1. Ga<sub>2</sub>AlAs<sub>3</sub> [P3m1], -0.8% isotropic strain within the (10-10) plane: GW (G0W0 from PBE) calculated E<sub>g</sub> 1.25 eV
2. zinc metasilicate [Cm]: GGA-PBEsol unit-cell parameter a 11.94 Å, lattice parameter b 2.812 Å, c 6.216 Å, mass density 4.722 g cm⁻³, nearest-neighbor distance averaged over all atoms 1.742 Å, lattice parameter β (conventional cell) 107.5 ° [expt.: ZnSiO3 (amorphous): density = 3.86 g/cm³ (glass)]
3. ordered Na<sub>0.5</sub>Li<sub>0.5</sub>C [C2/c], -1.5% isotropic strain within the (001) plane: mBJ calculated E<sub>g</sub>^dir 4.913 eV
4. Sn<sub>3</sub>CGe<sub>2</sub> [Cm]: vdW-DF-cx heat of formation 0.46 eV per atom
5. ScYAl<sub>2</sub>N<sub>4</sub> [P4/mmm]: AM05 calculated E<sub>g</sub> 0.36 eV
6. YAgTe<sub>2</sub> [P-42<sub>1</sub>m]: GGA-PBEsol calculated E<sub>g</sub> 0.77 eV
7. KHgAs<sub>3</sub>O<sub>6</sub> [R3]: LDA (remark: doubtful) direction-averaged hole mass m<sub>h</sub> (harmonic mean) 0.910 m_0
8. C15 ScAl2 [Fd-3m]: LAK density of states within about 0.2 eV of the Fermi energy 0.536 states/eV per atom
9. K<sub>2</sub>PdC<sub>2</sub> [P-3m1], constrained to the Rb<sub>2</sub>PdC<sub>2</sub> lattice: HSE06@PBE calculated E<sub>g</sub> 2.19 eV [expt.: K2PdC2 (P-3m1): optical gap = 2.55 eV (at the absorption edge's inflection point, at an unstated temperature, by diffuse reflectance, on a powder)]
10. ordered In0.5Ga0.5AlO3 [Cm], biaxially strained by -0.5% in the (001) plane: HSE06@PBE calculated E<sub>g</sub>^dir 4.526 eV
11. chromium tantalate [I4<sub>1</sub>md]: HSE highest spin moment of any atom 2.886 μ_B
12. indium(III) telluride, freestanding sheet: r²SCAN average in-plane Young's modulus Y<sub>2D</sub> 57.51 N/m
13. ZnS [P63mc], +1.6% biaxial strain in the (0001) plane: PET-MAD-S 1.6+D3(BJ) (machine-learned potential) volume per atom 19.7 Å^3/atom [expt.: unstrained ZnS (16-layer polytype, P63mc): volume = 19.78 Å³/atom (diffraction)]
14. fluorite-type SrCl2 [Fm-3m]: GGA-PBEsol volume per atom 27.6 Å^3/atom [expt.: volume = 28.30 Å³/atom (diffraction)]
15. NiV<sub>2</sub> [Fm-3m]: GGA-PBE volume per atom 14.5 Å^3/atom
16. Ni<sub>3</sub>Zn<sub>3</sub>GaSb [Amm2], 12 GPa: GGA-PBEsol density of states within about 0.2 eV of the Fermi energy 0.369 states/eV per atom
17. TaGe<sub>2</sub>Sb [R3m]: r²SCAN heat of formation 0.25 eV per atom
18. SrIr2 [Fd-3m]: LDA density of states within about 0.2 eV of the Fermi energy 1.084 states/eV per atom
19. Hg-1223 (HgBa<sub>2</sub>Ca<sub>2</sub>Cu<sub>3</sub>O<sub>8</sub>), +1% isotropic strain within the (001) plane: GGA-PBE unit-cell parameter a 3.941 Å, c 16.20 Å, mass density 5.766 g cm⁻³, nearest-neighbor distance averaged over all atoms 2.146 Å, shortest center-to-vertex distance in the Hg coordination polyhedron 2.011 Å, d<sub>max</sub> from Hg to its first coordination shell 2.011 Å [expt.: unstrained HgBa2Ca2Cu3O8 (P4/mmm): a = 3.85, c = 15.784 Å (oxygen content 8+δ)]
20. HfZrCN [P2/m], -1.5% uniaxial strain along [001]: optB86b-vdW volume per atom 12.1 Å^3/atom
21. NbWO5 [I4mm], at 1.5 GPa: GGA-PBE density of states within about 0.2 eV of the Fermi energy 0.274 states/eV per atom
22. Sn2STe [Cm], -3% uniaxial strain along [100], other dimensions held: GGA-PBEsol nearest-neighbor distance averaged over all atoms 2.887 Å, shortest center-to-vertex distance in the Te coordination polyhedron 3.067 Å, d<sub>max</sub> from Te to its first coordination shell 3.102 Å
23. CaCdSn<sub>2</sub> [P4/mmm], -1.2% isotropic strain within the (001) plane: PET-OMat-S (machine-learned potential) E<sub>strained</sub> − E<sub>unstrained</sub> 2.158 meV atom⁻¹, direction-averaged in-plane stress σ<sub>ip</sub> (positive for tension) -1.118 GPa
24. EuSnSb<sub>2</sub> [P3m1]: GGA-PBEsol magnetic moment 1.70 μB per atom
25. Mg<sub>2</sub>SnGeO<sub>6</sub> [R3], +0.5% isotropic strain within the (0001) plane: GGA-PBE ε<sub>⊥</sub> (normal to the (0001) plane) -0.297 %
26. InGaAlAs<sub>3</sub> [P3m1]: GGA-PBE heat of formation -0.33 eV per atom
27. Eu<sub>3</sub>GaO [Pm-3m]: PW91 magnetic moment 4.40 μB per atom
28. PbCdSeTe [R3m]: LDA (remark: doubtful: it includes the strain energy of another functional's geometry) heat of formation -0.37 eV per atom
29. cadmium bromide, freestanding sheet: PBE+D3(BJ) average electron effective mass 0.62 m_0
30. barium indate [Ima2], ε_[100] = +2%, uniaxial: GGA-PBEsol calculated E<sub>g</sub>^dir 0.887 eV [expt.: Ba2In2O5 (Ima2): optical gap = 2.94 eV (at an unstated temperature, by diffuse reflectance spectroscopy, on a polycrystal)]
31. Ag2Na2Cl3Br [Pmm2], +0.8% biaxial strain in the (001) plane: GGA-PBE calculated E<sub>g</sub> 2.19 eV
32. boron nitride [F-43m], -1.6% isotropic strain within the (001) plane: GFN1-xTB (tight binding) volume per atom 5.8 Å^3/atom [expt.: unstrained BN (F-43m): volume = 5.91 Å³/atom (diffraction)]